Computed values

Crystal; Symmetry; Case; Theory; Remark; Result; measured
TaPd2Au; I4/mmm; on the lattice of TaPd2Cu; r²SCAN; -; elastic-constant Debye temperature TD 352.2 K; -
trigonal LaLuGeN2O2; P3m1; -; rSCAN; doubtful: it includes the strain energy of another functional's geometry; formation energy -1.86 eV/atom; -
orthorhombic Pb3ZnS4; Pmm2; -; r²SCAN; -; formation energy -0.64 eV/atom; -
Sr2Al2O5; P4/mmm; -; r²SCAN; -; volume per atom 12.0 A^3/atom; -
monoclinic NbTa2W5; Pm; -; r²SCAN; -; average Nb-site bond length (8 nearest neighbors) 2.784 angstrom; -
orthorhombic V3SiO; Cmcm; -; r²SCAN; -; "crystal density 5.793 g/cm^3; mean nearest-neighbour distance 2.110 angstrom; length of lattice vector a 2.598 angstrom; cell length b 11.43 angstrom; cell parameter along the c axis 7.603 angstrom; average V-site bond length (2 nearest neighbors) 2.034 angstrom"; -
tetragonal Cu4IrNiAl6; P4mm; -; r²SCAN; -; DOS within ~0.4 eV of EF 0.239 states/eV per atom; -
Mg4Hg3S6Se; R3m; -; PBEsol; -; calculated minimum direct band gap 0.566 eV; -
WMn2Ge; P4/mmm; +1.5% biaxial strain in the (001) plane; WC; -; "DOS within ~0.2 eV of EF 0.459 states/eV per atom; Fermi-surface average of vF 3.268 10⁵ m/s"; -
zinc indate; -; free-standing 2D crystal; PBEsol; doubtful; workfunction 6.39 eV; -
CsSrH3; Pm-3m; -; HSE06@PBE; -; calculated energy gap 3.79 eV; -
hexagonal MnAl2Ge; P6_3/mmc; -; r2SCAN-L; doubtful: it includes the strain energy of another functional's geometry; formation energy -0.10 eV/atom; -
rhombohedral TiRhCoGe; R3m; -; PET-OMat-S (machine-learned potential); -; "C44 62.97 GPa; highest phonon frequency at q = 0 for the cell used in the calculation 267.0 cm-1; isotropic Poisson ratio (VRH) 0.334; polycrystalline P-wave velocity 5.688 km/s; transverse acoustic velocity vT in polycrystalline form 2.839 km/s; elastic-constant Debye temperature TD 396.3 K"; -
rhombohedral IrCo4Ni2; R3m; -; PBEsol; -; "length of lattice vector a 2.532 angstrom; cell parameter along the c axis 42.24 angstrom; crystal density 11.59 g/cm^3; mean nearest-neighbour distance 2.446 angstrom"; -
monoclinic C4H9P7; P2_1/m; in the C4H9As7 lattice; r2SCAN+D3(BJ); doubtful: the result may have an error that comes from the set-up or the analysis; average first-shell bond length around the P site 2.115 angstrom; -
SnPb2TeO4Br2; Amm2; +1.2% biaxial strain in the (100) plane; r2SCANh; -; calculated energy gap 2.35 eV; -
rhombohedral Al5PAs4; R-3m; under uniaxial strain of +2.4% in the [0001] direction; HSE06; -; DOS within ~0.2 eV of EF 0.265 states/eV per atom; -
monoclinic HgSb2SeSCl2; Cm; +2% (100) biaxial strain; HSE06; -; volume per atom 31.7 A^3/atom; -
cubic K2NaNF6; Fm-3m; -; r²SCAN; -; volume per atom 13.0 A^3/atom; -
cubic Ti2MoCo; Fm-3m; -; PBEsol; -; "DOS within ~0.2 eV of EF 0.972 states/eV per atom; Fermi-surface average of vF 3.080 10⁵ m/s"; -
monoclinic BaZrHf2O7; C2; -; r²SCAN; -; volume per atom 13.3 A^3/atom; -
NbMoTe4; Amm2; -; r2SCAN+rVV10; -; formation energy -0.40 eV/atom; -
In2Ga2Te3S; Cmmm; -; PET-OMAD-S (machine-learned potential); -; "highest phonon frequency at q = 0 for the cell used in the calculation 329.0 cm-1; energy difference ΔE with respect to the Fmm2 ordered configuration -5.187 meV atom⁻¹"; -
trigonal Ca3Sc2ZrO9; P-3m1; -; vdW-DF-cx; -; DOS within ~0.4 eV of EF 0.724 states/eV per atom; -
Ta2O5; C2/m; at 12 GPa; TM; -; volume per atom 12.9 A^3/atom; Ta2O5 (Pmmm) at ambient pressure: volume 12.73 Å³/atom (diffraction)
PbCl2-type cadmium fluoride; -; -; HSE06; -; calculated energy gap 4.99 eV; CdF2 (cubic fluorite, Fm-3m): band gap 8.0 eV
hexagonal RbZrBr3; P6_3/mmc; -; PBEsol; doubtful: the cells may be in different spin or electronic states, so their differences needn't come from the stated change; cell parameter along the c axis 5.740 angstrom; -
tetragonal CoFeAl; I4mm; -; BEEF-vdW; -; "DOS within ~0.2 eV of EF 0.660 states/eV per atom; Fermi-surface average of vF 3.481 10⁵ m/s; spin polarisation in the vicinity of the Fermi level -35.13 %; maximum spin magnetic moment on a single atom 2.300 Bohr magnetons; E_MCA (positive: easy axis, negative: easy plane) 0.071 meV atom⁻¹; magneto-crystalline anisotropy energy (MAE) per volume (positive values favour an easy axis) 0.953 MJ/m³"; -
hexagonal Mo4CuGeC2; P-6m2; -; PBEsol; without LO-TO splitting; highest Γ-point phonon frequency 629 cm-1; -
tetragonal LaPd2Al2; P4/nmm; +1% (001) biaxial strain; HSE06; -; calculated energy gap 0.00 eV; -
orthorhombic VMoCu14; Imm2; in the VMoNi14 lattice; HSE06; -; calculated energy gap 0.00 eV; -
Hf2S2SeTe; Cm; -; rev-vdW-DF2; -; DOS within ~0.2 eV of EF 0.100 states/eV per atom; -